Bi₂ScInO (bismuth scandium indium oxide) in P4/mmm; MACE-MPA-0 (machine-learned potential); volume 25 Å³ per atom
ordered ZnS₀.₂Se₀.₈ in I4̄m2; r2SCAN (remark: without LO-TO splitting); top optical phonon 302 cm⁻¹
ScAgCr₂O₈ (scandium silver chromium oxide) in I4̄m2, at a pressure of 7.5 GPa; HSE06; calculated band gap 1.4 eV
Y₄MnFeZn₂C₂ in I4/mmm; PBEsol+SOC; net moment 0.0 μB per atom
Y3ZnAlIn in I4/mmm; HSE06; volume 24 Å³ per atom
K3LiO2 in Ibam; SevenNet-l3i5 (machine-learned potential); energy of formation -1.2 eV per atom
LiCdIrH₆ (lithium cadmium iridium hydride) in F4̄3m; HSE06; lowest optical phonon at the zone centre (negative if imaginary) -241.6 cm⁻¹
ordered Ti₀.₅Zr₀.₅VSi in I4mm; PBEsol; energy of formation -0.7 eV per atom
orthorhombic divanadium pentoxide in Pmmn, +3% (100) biaxial strain; PET-OMAD-S (machine-learned potential); volume 13 Å³ per atom [measured: unstrained V2O5 (Pmmn): volume = 12.80 Å³/atom (292 K, diffraction)]
In₃Te₄ (indium telluride) in R3̄m, +0.75% [11̄00] uniaxial strain; rVV10; volume 32 Å³ per atom
Cs₂PbS₂O₈ in R3̄m; LDA; volume 16 Å³ per atom
In₂Al₅P₃As₄ in R3m, -4.5% [0001] uniaxial strain; PBEsol (remark: doubtful); static permittivity 12
Mo₂PtNi intermetallic in P4/mmm; PBEsol; energy of formation -0.2 eV per atom
Ta₂NbWRu₂ intermetallic in Cmmm, -1.5% [001] uniaxial strain; r²SCAN-L; density of states within about 0.2 eV of the Fermi level 0.709 states/eV per atom
BaSrZnAsSb in Pm; PBEsol (remark: doubtful: the gap is so narrow that the bands may be inverted); hole mass (harmonic mean over directions) 0.158 m_e
ordered AgAlS₀.₅Se₁.₅ in C2, +2.4% [100] uniaxial strain; r2SCAN (remark: without LO-TO splitting); top optical phonon 410 cm⁻¹
ordered Cd₀.₂Zn₀.₈Se₀.₈Te₀.₂ in Cm; r2SCAN; static permittivity 10
MgAlGaO₄ (magnesium aluminum gallium oxide) in Imma; AM05; volume 10 Å³ per atom
Y₄RuCu₃ intermetallic in P4/mmm; PET-OMat-S (machine-learned potential); volume 21 Å³ per atom
Al5P2As3 in Cm, at 6 GPa; r2SCAN (remark: without LO-TO splitting); top optical phonon 466 cm⁻¹
Cd₂Mg₄S₃Se₃ in P3m1; PBEsol; mean electron mass 0.17 electron masses
Cu2CrAlO4 in C2/m; PBEsol; shear modulus (Hill average) 68.53 GPa; Young's modulus (Hill average) 181.8 GPa; highest zone-centre vibration of the computed cell 771.0 cm⁻¹; largest spin moment on one atom 2.373 μB; Poisson's ratio (Hill average) 0.326; longitudinal speed of sound in a polycrystal 6.948 km/s
AgAl₃ intermetallic in Cmcm; SevenNet-0 (machine-learned potential); volume 17 Å³ per atom
AcBr₂I in Cmcm; PBEsol; bulk modulus 33 GPa
1T-NbSe2 in P-3m1, +1.8% shear strain between [11-20] and [0001]; HSE06+D3(BJ); calculated band gap 0.0 eV [measured: unstrained NbSe2 (P63/mmc): band gap = 0 eV (a metal, no gap)]
Ti2NiGa in P4/mmm; PBEsol+SOC; density of states within about 0.2 eV of the Fermi level 1.003 states/eV per atom
ordered Cd₀.₈Zn₀.₂S₀.₆Te₀.₄ in R3m; rev-vdW-DF2 (remark: doubtful: it includes the strain energy of another functional's geometry); energy of formation -0.5 eV per atom
CaSiO₂S in P4mm; PBEsol; mean electron mass 0.31 electron masses
CsMgBeI₅ (cesium magnesium beryllium iodide) in P1; PET-MAD-S 1.6 (machine-learned potential); energy of formation -1.3 eV per atom
NbCu₂ intermetallic in I4/mmm, using the NbPt₂ cell parameters; r²SCAN+SOC; calculated band gap 0.0 eV
Mg2Cd3S5 in R3m, at 2 GPa; DD-r²SCANH; calculated band gap 3.5 eV
Mg2Cd4S3Se3 in P3m1; r2SCAN (remark: without LO-TO splitting); top optical phonon 366 cm⁻¹